Calculations on ordered Mg0.5Zn0.5O [R-3m] with PBE0@PBE yield a computed band-gap energy of 5.18 eV. In the lab, Mg0.5Zn0.5O (alloy) shows a band gap of 4.5 eV (film).

With PBE, we obtain for a (11-20) film of MgSnCTe (about 8 Å thick (on the ordered crystal's own axes)) a computed band-gap energy of 0.21 eV.

Calculations on In2BP3 [Imm2] with HSE06 yield a computed band-gap energy of 0.92 eV.

Calculations on the (110) surface of PbSnTe2 [P4/mmm] (9.5 Å film) with LAK yield a computed band-gap energy of 0.38 eV.

Calculations on HfTi3N4 [C2/m] with PW91 yield a computed band-gap energy of 0.00 eV.

Calculations on the (010) surface of SiO2 [Cc] (8.8 Å film) with HSE06@PBE yield a computed band-gap energy of 3.50 eV. In experiments on bulk SiO2 (amorphous, fused silica), the band gap is 9.0 eV (298 K).

Calculations on the (10-10) surface of wurtzite InN [P63mc] (6.1 Å film) with HSEsol yield a computed band-gap energy of 1.36 eV. Experiment gives bulk InN (P63mc) a band gap of 0.7 eV (approximate).

Calculations on YZnAsO [P4/nmm] with HSE06@PBE yield a computed band-gap energy of 1.90 eV. Experiment gives it a band gap of 1.9 eV (optical).

With HSE06, we obtain for the (001) rock-salt rubidium chloride surface [Fm-3m] (6.5 Å film) a computed band-gap energy of 5.92 eV. In the lab, bulk RbCl (rocksalt, Fm-3m) shows a band gap of 8.2 eV (80 K, direct, Γ15(3/2)-Γ1 interband threshold, optical absorption).

With r²SCAN, we obtain for the (11-20) KNaGe7 surface [P3m1] (12.6 Å film) a computed band-gap energy of 0.00 eV.

With PBE0@PBE, we obtain for wurtzite gallium mononitride a computed band-gap energy of 3.60 eV. Measurements on it find a band gap of 3.42 eV (wurtzite, 300 K).

With GLLB-SC, we obtain for HfZrTi2O8 [C222] a computed band-gap energy of 4.51 eV.

With BLYP, we obtain for C40 TaSi2 [P6222] a computed band-gap energy of 0.00 eV. As measured, TaSi2 (P6222) has a band gap of 0 eV (a metal, no gap).

With HSE06@PBE, we obtain for ZB gallium monoarsenide a computed band-gap energy of 0.85 eV. Experimentally, GaAs (F-43m) has a band gap of 1.42 eV (zincblende, 300 K, spectroscopic ellipsometry).

Calculations on the (11-20) surface of SnGeSeTe [R3m] (8.5 Å film) with rev-vdW-DF2 yield a computed band-gap energy of 0.78 eV.

Calculations on the (001) rock-salt zinc monoxide surface [Fm-3m] (8.5 Å film) with PBE+D3(BJ) yield a computed band-gap energy of 0.81 eV. When bulk ZnO (P63mc) is measured, the band gap is 3.37 eV (powder, 10 K, photoluminescence).

With HSE06@PBE, we obtain for In2AlAs3 [I-4m2] a computed band-gap energy of 0.97 eV.

Calculations on YAl2N3 [Cmc2_1] with PBE yield a computed band-gap energy of 2.28 eV.

With PBEsol, we obtain for CaMg2P2O8 [R3m] a computed band-gap energy of 4.42 eV.

Calculations on the (110) zinc-blende Sn0.5Ge0.5 surface (11.0 Å film, hydrogen-capped) with PBE yield a computed band-gap energy of 0.33 eV.

Calculations on yttrium oxyselenide (Y2O2Se) [I4/mmm] with PBE yield a computed band-gap energy of 2.12 eV.

Calculations on HfGeSn4N8 [Pm] with r²SCAN yield a computed band-gap energy of 0.94 eV.

Calculations on the (0001) Au2InGa2 surface [P6_3/mmc] (19.7 Å film) with r²SCAN yield a computed band-gap energy of 0.00 eV.

Calculations on the (100) ordered GaP0.5As0.5 surface [P-4m2] (17.7 Å film) with HSE06@PBE yield a computed band-gap energy of 1.55 eV. Measurements on bulk GaP0.5As0.5 (alloy, F-43m) find a band gap of 2.05 eV.

With r2SCAN+rVV10, we obtain for the (100) TiW2 surface [Fmmm] (4.8 Å film) a computed band-gap energy of 0.00 eV.

Calculations on indium gallium zinc oxide (InGaZnO4) [R3m] with HSE06@PBE yield a computed band-gap energy of 3.06 eV. Experiment gives InGaZnO4 (phase not stated) a band gap of 3.4 eV.

Calculations on anticotunnite sodium monosulfide with HSE06@PBE yield a computed band-gap energy of 3.24 eV.

Calculations on TiAg3 [Pm-3m] with LDA (VWN) yield a computed band-gap energy of 0.00 eV.

Calculations on the (110) B2 ruthenium monoaluminide surface (8.5 Å film) with r2SCAN+D3(BJ)+SOC yield a computed band-gap energy of 0.00 eV. As measured, bulk RuAl (Pm-3m) has a band gap of 0 eV (metallic, no gap).

Calculations on vacancy-ordered double perovskite Cs2SnCl6 [Fm-3m] with PBE yield a computed band-gap energy of 2.65 eV. In the lab, it shows an optical gap of 4.53 eV (powder, diffuse reflectance).

With HSE06@PBE, we obtain for LaYTaNbO8 [C2] a computed band-gap energy of 5.69 eV.

Calculations on the (100) surface of Co2NiAl [I4/mmm] (7.0 Å film) with PBEsol yield a computed band-gap energy of 0.00 eV.